SbCl3F2 (I-4): calculated and measured properties

Volume
- calculated, r2SCAN+rVV10: 23.85 Å³/atom
- calculated, r2SCAN+D4: 24.45 Å³/atom
- expt.: 25.94 Å³/atom (diffraction)